First-principles data

Al2O3 [R3m]
functional: DFT-LDA
volume: 8.9 Å³/atom
experiment: Al2O3 (R-3c): volume = 8.47 Å³/atom (diffraction)